- YBiO4 [I41/amd]: HSE06 volume 15.5 Å³ per atom
- Ba2HfZrS6 [P4mm]: LDA volume 23.9 Å³ per atom
- TaMoW2B2 [Cmmm]: r2SCAN volume 12.6 Å³ per atom
- silver metavanadate (AgVO3) [Im-3]: PBEsol volume 10.2 Å³ per atom [experimental value: AgVO3 (C2/c): volume 14.08 Å³/atom (diffraction)]
- Sc2Pd5PtSi [Cm]: PBEsol volume 16.1 Å³ per atom
- Ga5PNAs2Sb [Cm]: r2SCAN volume 20.6 Å³ per atom
- Bi6Sb4SeS [C2/m]: r2SCAN volume 30.4 Å³ per atom
- CsO3Br [R3m]: MACE-MPA-0 (machine-learned potential) volume 22.4 Å³ per atom
- Ba3La3AsP2Se3 [Cm]: PBEsol volume 31.1 Å³ per atom
- BaSc4Al5 [P4/mmm]: PET-MAD-S 1.6 (machine-learned potential) volume 21.6 Å³ per atom
- Hf4AuGeC2 [Amm2]: PET-OMat-S (machine-learned potential) volume 16.3 Å³ per atom
- MoPt3Ni3 [P63/m]: EAM (force field) volume 12.9 Å³ per atom
- KAg3ZrSe2S2 [Cmm2]: LAK volume 30.0 Å³ per atom
- Nb3TeSe [Fmm2]: rev-vdW-DF2 volume 21.0 Å³ per atom
- titanium tritelluride (TiTe3) [P-1]: rVV10 volume 28.4 Å³ per atom
- WPd4 [I4/m]: LDA volume 14.2 Å³ per atom
- CuIn2Se3Cl [Cm]: PBEsol volume 26.9 Å³ per atom
- CsRbAg6Se4 [Cm]: r2SCAN volume 25.9 Å³ per atom
- Cd2OS [Cmc21]: HSE06 volume 19.1 Å³ per atom
- Mn3FeIr12 [Im-3m]: SevenNet-0 (machine-learned potential) volume 13.9 Å³ per atom
- Pt6Ga8Ge [R-3]: PET-OMAD-S (machine-learned potential) volume 16.4 Å³ per atom
- Ga4SnSb2Te [Fmm2]: PBE0 volume 29.3 Å³ per atom
- Cd2Pb3Sn3S8 [Pmm2]: r2SCAN volume 24.4 Å³ per atom
- SrSnO2 [Pmmn]: r2SCAN+D3(BJ) volume 20.6 Å³ per atom
- FeCoNi3 [Cmcm]: PBEsol volume 10.5 Å³ per atom
- Ti5Zn4Ga [P4/mmm]: PET-OMat-S (machine-learned potential) volume 15.6 Å³ per atom
- Mg2AgGaSe4 [I-42m]: r2SCAN volume 25.6 Å³ per atom
- Pt5AgZn6 [Cmmm]: r2SCAN volume 14.3 Å³ per atom
- VMo3Ge8 [Immm]: r2SCAN volume 14.9 Å³ per atom
- EuHfS3 [Pnma]: r2SCAN volume 22.6 Å³ per atom
- Pb4SnSe4Te [Cm]: PBEsol (remark: doubtful: it relaxed to a cell whose proportions differ from the given one's by over 8%) volume 28.9 Å³ per atom
- HgAl2Te2Se2 [P1]: HSE06 volume 29.6 Å³ per atom